Simulation summary

crystal  symmetry  lab value  method  result
MgFeCrO4  Imma, No. 74  -  r2SCAN+U  magnetic moment 0.29 μ_B/atom
Mn3Ni3As2  R3m  -  r²SCAN  V/N 14.3 Å3/atom
Cs2MoO2Cl4  Imm2, No. 44  -  GGA-PBE  magnetic moment 0.00 μ_B/atom
Ag2MoO4  Fddd  Ag2MoO4 (cubic, Fd-3m): density = 6.18 g/cm³ (298 K)  GGA-PBE  ρ_calc 4.92 g cm⁻³; energy above the convex hull of competing phases -25 meV per atom; atomisation energy per atom 4.60 eV per atom
Li2AgYBr6  C2, No. 5  -  HSE  computed minimum direct energy gap 4.89 eV
Ti3C2O2  P-3m1, No. 164  -  r2SCAN+rVV10  magnetic moment 0.00 μ_B/atom
LaHg2F7  Immm, No. 71  -  r²SCAN  ρ_calc 8.12 g cm⁻³; energy above the convex hull of competing phases 108 meV per atom; atomisation energy per atom 3.76 eV per atom
LiGdS2  R-3m  -  r²SCAN  V/N 20.9 Å3/atom
WMoRe2B2  Fmm2, No. 42  -  r²SCAN  V/N 11.8 Å3/atom
manganese hexafluorozirconate  P6_3/mmc, No. 194  -  r2SCAN+U  computed minimum direct energy gap 5.22 eV
tellurium dioxide  P4_12_12, No. 92  TeO2 (Pbca): optical gap = 3.7 eV (optical absorption)  DD-r2SCANH with spin-orbit coupling  computed Eg 5.15 eV
PdCuPb  Cmcm, No. 63  -  r²SCAN  ρ_calc 11.69 g cm⁻³; energy above the convex hull of competing phases 97 meV per atom; atomisation energy per atom 3.70 eV per atom; N(EF) 0.34 per eV per atom